| crystal | space group | system | expt. | theory | remark | result |
|---|---|---|---|---|---|---|
| tetragonal Ni3RhLa2Si4 | P-4m2, no. 115 | V(Si) (q = 0) (site 1 of 3), supercell size: 30 atoms | - | DFT (r2SCAN) | - | density of states within about 0.4 eV of the Fermi level 0.592 states/eV per atom |
| tetragonal Ga2Pt9Ta | P4/mmm, no. 123 | N(i) (q = 0), supercell size: 24 atoms | - | WC | - | density of states within about 0.4 eV of the Fermi level 0.456 states/eV per atom |
| orthorhombic ZnCd4S4Se | Imm2, no. 44 | (010) surface plane, 4.1 Å thick film | - | r2SCAN+D3(BJ) | - | calculated smallest direct gap 2.370 eV |
| hexagonal SnHf4C2As | P-6m2, no. 187 | Sn(i) (q = 0), 32-atom supercell, referenced to the pure elements | - | MS0 | doubtful: it includes the strain energy of another functional's geometry | defect formation energy 5.2 eV |
| Sc2SiSe | R-3m | (11-20) surface, 3.8 Å film | - | BEEF-vdW | - | calculated band gap 0.5 eV |
| TiAl3-type Pt3V | - | (100) surface plane, 5.8 Å thick film | - | DFT (LDA) | - | density of states within about 0.2 eV of the Fermi level 1.257 states/eV per atom; spin polarisation near the Fermi level 24.99 %; largest spin moment on one atom 1.388 μB |
| monoclinic Rb4CsF5 | C2/m, no. 12 | (010) surface plane, 4.0 Å thick film | - | DFT (r2SCAN) | - | calculated band gap 5.4 eV |
| tetragonal Mn3NbTi2 | P4/mmm, no. 123 | V(Ti) (q = 0), supercell size: 24 atoms | - | r2SCAN+rVV10 | doubtful | density of states within about 0.4 eV of the Fermi level 0.762 states/eV per atom; spin polarisation near the Fermi level -47.27 %; net spin moment of the cell 11.88 μB; largest spin moment on one atom 3.086 μB |
| Ca2Zn3InGa4 | C222 | Hf substituting for Ca, 1 in 6 | - | HSEsol | - | density of states within about 0.4 eV of the Fermi level 0.211 states/eV per atom |
| AuAg2SiSe4 | I-42m | (100) surface, 5.8 Å film | - | PET-MAD-S 1.6 (machine-learned potential) | - | surface energy 0.3 J/m2 |
| tetragonal Zr3HfN4 | P4/mmm, no. 123 | O(N) (next to 6 Zr), 1 out of 16 | - | SevenNet-0 (machine-learned potential) | - | substitution energy -1.2 eV |
| Sc2AuAg3 | P4mm | Ga substituting for Au, 1 in 4 | - | PET-MAD-S 1.6 (machine-learned potential) | - | substitution energy 0.7 eV |
| tetragonal Bi3La | I4/mmm, no. 139 | (100) surface plane, 11.8 Å thick film | - | TM | doubtful: it includes the strain energy of another functional's geometry | surface energy 0.7 J/m2 |
| Cs3PSe2S | Cm | - | - | PBEsol+D3(BJ) | doubtful: it includes the strain energy of another functional's geometry | energy of mixing from Cs3PS3 and Cs3PSe3 in the R3m structure 6.162 meV/atom |
| Pd3Ta | - | (10-10) surface slab, ~14 Å thick ({10-10} of the parent hexagonal lattice) | - | DFT-PBEsol | - | lattice constant a 4.606 Å; lattice constant b 5.477 Å; mean distance to the nearest neighbour 2.678 Å; height between the outermost atoms 12.58 Å |
| SnSO | Imma | - | - | DFT (r2SCAN) | - | energy of formation -1.0 eV/atom |
| tetragonal MoWGe4 | P4/mmm, no. 123 | (110) surface plane, 9.3 Å thick film | - | r2SCAN+SOC | doubtful: it includes the strain energy of another functional's geometry | surface energy 1.8 J/m2 |
| Ti3Pd2 | P4/mmm | (110) surface, 4.0 Å film | - | MACE-MPA-0 (machine-learned potential) | - | surface energy 1.7 J/m2 |
| beta-diniobium carbide | P-31m, no. 162 | W(Nb), 1 out of 18 | - | mBEEF | doubtful: it includes the strain energy of another functional's geometry | substitution energy 0.6 eV |
| tetragonal Ta2HfN | P4/nmm, no. 129 | Zr(Hf), 1 out of 8 | - | PET-OMat-S (machine-learned potential) | - | substitution energy -0.1 eV |
| Rb4AuI2Cl | P2/m | - | - | HISS | - | calculated widest gap near the Fermi level 3.935 eV; calculated gap between filled and empty levels 3.935 eV |
| monoclinic TiS2I2 | C2/m, #12 | neutral titanium-on-iodine antisite, 30-atom cell, μi = μi(pure element) | - | r2SCAN+D3(BJ)-ATM | - | defect formation energy 1.3 eV |
| tetragonal PdRhSrP2 | I-4m2, no. 119 | - | - | DFT-PBEsol | - | bulk modulus 123 GPa |
| trigonal Mo2Ta2CN | P-3m1, no. 164 | B(C), 1 out of 4 | - | DFT (r2SCAN) | - | density of states within about 0.4 eV of the Fermi level 0.524 states/eV per atom |
| tetragonal Sn2IrRhBa | P4/nmm, no. 129 | Sn(Rh) (q = 0), supercell size: 30 atoms | - | MS-PBEl | - | density of states within about 0.4 eV of the Fermi level 0.628 states/eV per atom |
| Ga8P2As3Sb3 | P3m1 | neutral Sb interstitial, 48-atom cell, from the pure elements | - | DFT-PBEsol | doubtful: the cell, or its vacuum, may be too small for this result | defect formation energy 2.5 eV |
| CaB2H8 | P42/m | Ge substituting for B, 1 in 8 | - | BLYP | - | calculated widest gap near the Fermi level 3.582 eV; calculated gap between filled and empty levels 0.508 eV |
| rhombohedral Zr2HfS3Se3 | R3, no. 146 | - | - | HSE06+D3 | - | volume 24 Å³/atom |
| cubic Zr7Te | Fm-3m, no. 225 | - | - | DFT-PBEsol | - | density of states within about 0.4 eV of the Fermi level 1.155 states/eV per atom |
| orthorhombic PdCs2Te2 | Immm, no. 71 | - | - | PET-OMAD-S (machine-learned potential) | - | lowest optical phonon at the zone centre (negative if imaginary) 42.33 cm⁻¹ |
| rhombohedral Ti3CoCu2S8 | R-3m, no. 166 | - | - | DFT-PBEsol | - | density of states within about 0.4 eV of the Fermi level 0.481 states/eV per atom; spin polarisation near the Fermi level 6.10 %; largest spin moment on one atom 0.188 μB |
| wurtzite cadmium telluride | - | - | CdTe (F-43m): volume 34.01 Å³/atom (diffraction) | HSEsol | - | volume 34 Å³/atom |